Computed values

Compound  Space group  System  Theory  Calculated smallest direct gap [eV]  measured
Be4SeS3  P-43m  -  HSE06@PBE  3.531  -
PbSnF4  P21, monoclinic  -  HSEsol  4.613  PbSnF4 (fluorite, Fm-3m): band gap 3.5 eV (quenched to room temperature)
ordered In0.5Ga0.5Se  -  two-dimensional structure, uniaxial ε = +3.2% along the shortest lattice translation  HSE06@PBE  2.365  -
SiO2  Pccn, orthorhombic  -  r2SCAN meta-GGA  6.340  SiO2 (P42/mnm): optical gap 8.75 eV (single crystal, 290 K, optical absorption threshold)
Ba2ScTaO6  Amm2, orthorhombic  +1% strain along the [010] axis, no transverse cell relaxation  r2SCAN meta-GGA  2.208  unstrained Ba2ScTaO6 (Fm-3m): band gap 4.66 eV (powder, diffuse reflectance)
BaZnAsF  P4/nmm, tetragonal  -  r2SCAN meta-GGA  0.588  -
SnSi11  R3, rhombohedral  under biaxial strain of +4.5% in the (0001) plane, other dimensions fixed  HSE06 hybrid DFT  0.830  -
WMo3O12  Pm  -  PBE0@PBE  4.620  -